Simulation summary

At the GFN1-xTB (tight binding) level, SnPbGe2Si20 (P1) shows a vt (polycrystal) of 3.553 km/s and a θD from the mean sound velocity of 413.2 K.
According to DFT (PBEsol), the (111) surface of Ba (Fm-3m) (10.7 Å film) has a computed energy gap of 0.00 eV. Measurements on bulk Ba (Im-3m) find a band gap of 0 eV (a metal, no gap).
At the vdW-DF-cx level, a sheet of In2ClBr (Amm2) (1 layer) shows an electron effective mass m* of 0.34 m0.
At the RPBE level, a TiNbS4(100) slab (Cmmm) (12.5 Å thick) shows a total DOS at the Fermi energy of 0.536 states/eV per atom.